DFT results

Ag3 Bi2 Na1 O6 (P6_322) | r²SCAN | computed band gap 1.56 eV
scheelite-type BaMoO4 (I41/a) | HSE | computed band gap 5.59 eV [experiment: optical gap 4.3 eV (scheelite, powder, solid-state synthesis at 900 C, crystallite size 154 nm, UV-Vis absorption)]
Cu1 Rb1 S3 Zr1 (P2_1/m) | HSE | computed band gap 1.28 eV [experiment: Cu1 Rb1 S3 Zr1 (Cmcm): band gap 1.44 eV (diffuse reflectance)]
Cu1 Na1 S1 (Pnma) | HSE | computed band gap 2.65 eV
Bi1 Ca1 Cs1 (P6_3/mmc) | HSE | computed band gap 0.59 eV
Ba1 O1 S1 Zn1 (Cmcm) | HSE | computed band gap 3.41 eV [experiment: band gap 3.9 eV (powder, diffuse reflectance)]
Hf1 La1 O6 Ta1 (Cm) | HSE | computed band gap 4.90 eV
As2 Se2 Te1 (Cmc2_1), start: r²SCAN | GW (G0W0@r2SCAN) | computed band gap 1.86 eV [experiment: As2 Se2 Te1 (amorphous): optical gap 1.0 eV (298 K, photon energy where absorption coefficient is about 8 cm-1, optical transmission)]
Ac1 Ag3 O6 Y2 (P6_3/mcm) | r²SCAN | computed band gap 2.92 eV
Ba2 F2 O2 (I4/mmm) | r²SCAN | computed band gap 3.33 eV
Hf2 O10 Zr3 (Imm2) | HSE | computed band gap 5.58 eV
Cs2RbInCl6 (Fm-3m) | HSE | computed band gap 5.29 eV